crystal; symmetry; system; theory; remark; result; measured
C20H14F4O4; P-1; at 1 GPa; rVV10; -; average volume per atom 9.2 Å³ per atom; C20H14F4O4 (P-1) at ambient pressure: volume = 10.13 Å³/atom (203 K, diffraction)
K2NaO9Ta3; P-3m1; -0.8% biaxial strain in the (0001) plane; MACE-MPA-0 (machine-learned potential); -; average volume per atom 12.8 Å³ per atom; -
CoFe2Pd3; P2/m; -; PBEsol+DMFT; -; "maximum dynamically screened moment of a d shell in the paramagnetic state 2.835 Bohr magnetons; largest instantaneous d-electron local moment 2.966 Bohr magnetons"; -
Co4GeNi4Si3; Pm; -; PET-OMat-S (machine-learned potential); -; lowest zone-centre optic mode frequency (negative when imaginary) 116.5 cm⁻¹; -
KNaAl2Ge2; P4mm; at 8 GPa; GGA-PBEsol; without LO-TO splitting; highest Γ-point phonon frequency 364 cm⁻¹; -
C2H8N6NiS2; P21/c; at 4 GPa; MGGAC; doubtful; hole conductivity effective mass (directional harmonic mean) 4.494 mₑ; -
HP1-S2Si; P2_1/c; -3.6% uniaxial strain along [001]; HSE06+D3; -; "distance from silicon to the furthest atom in its first coordination sphere 2.133 Å; average lateral strain 1.217 %"; -
FeIrMgSn; F-43m; -; optB88-vdW; -; magnetic moment per atom 0.53 μB per atom; -
K4AuH3; Fmmm; -; HSE; -; theoretical lowest direct bandgap 2.787 eV; -
B2Mg2Pt5V; P4/mbm; -; GGA-PBE; -; "cell length a 10.02 Å; lattice parameter c 2.793 Å"; -
BaYFe4P4; P4/mmm; at 3 GPa; HSE; -; "C33 170.2 GPa; C44 90.31 GPa; Poisson's ratio (Hill) 0.205; polycrystalline longitudinal sound velocity 6.584 km s⁻¹; polycrystalline transverse sound velocity 4.012 km s⁻¹; θD from the mean sound velocity 533.8 K"; -
InN5Sc3Y; Imm2; -; GGA-PBEsol; -; effective mass of electrons 0.29 mₑ; -